Task: estimate the PET-OMAD-S (machine-learned potential) result for TaAl (P4/mmm, tetragonal).
Answer: energy relative to the C2/m phase -89.17 meV atom⁻¹

Task: estimate the HSE06@PBE result for HfZrSi2O8 (I-4m2).
Answer: calculated lowest direct bandgap 7.416 eV

Q: What does PBE+D3(BJ) give for MgCu₂ (I4/mmm, tetragonal) (uniaxial [100] strain of -1.5%)?
A: The calculated band gap is 0.00 eV.
Experiment gives unstrained MgCu2 (Fd-3m) a band gap of 0 eV (metallic, no gap).

Task: estimate the r2SCAN+D3(BJ) result for Li₂Nb₄O₁₁ (C2/m, monoclinic) (remark: doubtful).
Answer: CBM effective mass 1.38 m_e

Q: What does DFT (PBE) give for zinc sulfide (P6₃mc, hexagonal) (under biaxial strain of +2% in the (0001) plane)?
A: The hole effective mass mh* harmonically averaged over directions is 0.398 m_e.
Experiment gives unstrained ZnS (phase not stated) a hole mass of 0.59 m_e.

Q: What does BLYP give for NbC (P63mc)?
A: The near-Fermi-level density of states (DOS, window half-width ≈ 0.4 eV) is 0.542 states/eV per atom.

Q: What does PW91 give for FeAlNP (P3m1, trigonal) (at the lattice parameters of FeAlNAs)?
A: The magnetic moment is 0.97 Bohr magnetons per atom.

Task: estimate the DFT (PBEsol) result for HfWCoSi₂ (I-4m2, tetragonal) (under biaxial strain of +3% in the (001) plane).
Answer: magnetic moment 0.12 Bohr magnetons per atom

Task: estimate the HSE06@PBE result for wurtzite cadmium telluride (P6₃mc, hexagonal) (under biaxial strain of -3% in the (0001) plane).
Answer: calculated lowest direct bandgap 1.253 eV
Measurements on CdTe (P63mc) find a band gap of 1.47 eV (film, UV-Vis absorption).

Q: What does GFN1-xTB (tight binding) give for SnSi₅C₆ (P3m1, trigonal) (uniaxial [11-20] strain of -3%)?
A: The calculated lowest direct bandgap is 2.293 eV.

Q: What does PW91 give for a sheet of MoS2 (+3% uniaxial strain along a shortest lattice vector)?
A: The calculated band gap is 1.35 eV.

Task: estimate the HSE06 hybrid DFT result for ordered CsCl₀.₅Br₀.₅ (P4/mmm, tetragonal).
Answer: calculated lowest direct bandgap 5.904 eV